First-principles data

rSCAN run on Ca2 F2 Ge1 Te2 in #115 (remark: doubtful: it includes the strain energy of another functional's geometry) finished: formation energy = -2.2 eV per atom
SOGGA run on Al1 Cu1 Mg2 Se4 in #121 finished: formation energy = -0.8 eV per atom
PBEsol run on Cd1 Cu2 Pb1 Te4 in #121 finished: formation energy = -0.1 eV per atom
PBEsol run on GaTaSe4 in P2/c finished: formation energy = -0.5 eV per atom
rVV10 run on In1 S1 Sb2 in #2 (remark: doubtful: it includes the strain energy of another functional's geometry) finished: formation energy = -0.2 eV per atom
PBEsol run on As1 Bi4 Ga1 In4 in #160 finished: formation energy = 0.0 eV per atom
mBEEF run on As1 Ca2 N1 Sr1 in #123 finished: formation energy = -1.1 eV per atom
LDA run on Ag1 Sr4 in #221 finished: formation energy = -0.1 eV per atom
PBEsol run on Hf2 Nb5 S12 V1 in #1 finished: formation energy = -1.2 eV per atom
LDA run on Ag3 Sc2 in #139 finished: formation energy = -0.3 eV per atom
TM run on Ba1 N1 O1 Y1 in #123 finished: formation energy = -1.9 eV per atom
PET-OMat-S (machine-learned potential) run on K2YBiSe3S in Pm finished: formation energy = -1.3 eV per atom
PBEsol run on Ta2GaC MAX phase in #194 finished: formation energy = -0.6 eV per atom
r2SCAN+SOC run on Al3 As8 In5 in #8 (remark: doubtful: it includes the strain energy of another functional's geometry) finished: formation energy = -0.5 eV per atom
PET-OMAD-S (machine-learned potential) run on Al3 Pt2 in #164 finished: formation energy = -1.0 eV per atom; vs lab value: formation enthalpy -0.9846 eV/atom (quoted from the de Boer and Pretorius compilations)
RPA@r2SCAN run on Cs1 Se2 Y1 in #160 finished: formation energy = -2.0 eV per atom